First-principles data

LiCoBeH6 (F-43m)
functional: r²SCAN
cell volume per atom: 5.7 Å³/atom

Y3CoAl3Ge2 (P-62m)
functional: r²SCAN
cell volume per atom: 19.2 Å³/atom

K3TlP2 (Ibam)
functional: r2SCAN+rVV10
cell volume per atom: 35.3 Å³/atom

NaFe2S3 (P21/m)
functional: r²SCAN
cell volume per atom: 22.5 Å³/atom

LiAgO (Cmme)
functional: r²SCAN
cell volume per atom: 12.2 Å³/atom

MgCo7 (Im-3m)
functional: r²SCAN
cell volume per atom: 11.5 Å³/atom

Ba2CuTeO6 (I4/mmm)
functional: r2SCAN+rVV10
cell volume per atom: 13.4 Å³/atom
lab value: Ba2CuTeO6 (I4/m): volume = 13.50 Å³/atom (diffraction)

fcc YH3
functional: GGA-PBE
cell volume per atom: 8.6 Å³/atom
lab value: YH3 (P-3c1): volume = 9.57 Å³/atom (diffraction)

Na2AgLaO3 (P4/mmm)
functional: r2SCAN+rVV10
cell volume per atom: 15.5 Å³/atom

Li5CuO3 (P2/m)
functional: r2SCANh
cell volume per atom: 9.7 Å³/atom

BaLa3O4N (Cmc21)
functional: GGA-PBE
cell volume per atom: 18.8 Å³/atom

NaAlB2O5 (P21)
functional: r²SCAN
cell volume per atom: 11.1 Å³/atom

NaLi2AlH6 (R3)
functional: r²SCAN
cell volume per atom: 9.2 Å³/atom

Li5DyS4 (R-3m)
functional: r²SCAN
cell volume per atom: 18.1 Å³/atom

CrNpO6 (P42/m)
functional: r2SCAN+U
cell volume per atom: 17.4 Å³/atom

PBr3Cl6 (P1)
functional: r2SCAN+D4
cell volume per atom: 31.8 Å³/atom

CaGa2O(BO3)2 (Ama2)
functional: HSE
cell volume per atom: 13.7 Å³/atom

Cs3CuO3 (P-62m)
functional: GGA-PBE
cell volume per atom: 26.3 Å³/atom

MnCuP (P4/nmm)
functional: r²SCAN
cell volume per atom: 14.6 Å³/atom

RbHgF3 (P63/mmc)
functional: r2SCAN+rVV10
cell volume per atom: 18.9 Å³/atom
lab value: RbHgF3 (Pm-3m): volume = 17.86 Å³/atom (diffraction)

ClF5 (Cmc21)
functional: r²SCAN
cell volume per atom: 14.5 Å³/atom

Sc2RuAl3 (P63/mmc)
functional: r²SCAN
cell volume per atom: 17.1 Å³/atom

AgCd2AlTe4 (I-42m)
functional: HSE
cell volume per atom: 33.2 Å³/atom

CsLuHf2O6 (Immm)
functional: r2SCAN+rVV10
cell volume per atom: 17.3 Å³/atom